## triclinic Sc4La4PSe10Br (P1)
DFT-r2SCAN results
V/N: 26.0 Å^3/atom

## CoWTe4 (Pmn21), (001) surface
DFT-r2SCAN results
surface energy γ: 0.06 J m⁻²

## Cd3ZnO4 (Pmn21)
r2SCAN+rVV10 results
formation enthalpy: -1.37 eV atom⁻¹

## perovskite potassium zinc fluoride
DFT-PBEsol results
modulus of elasticity in shear: 36 GPa
Young's modulus E: 95 GPa
experimental value: shear modulus 39.2 GPa (Voigt average of measured elastic constants)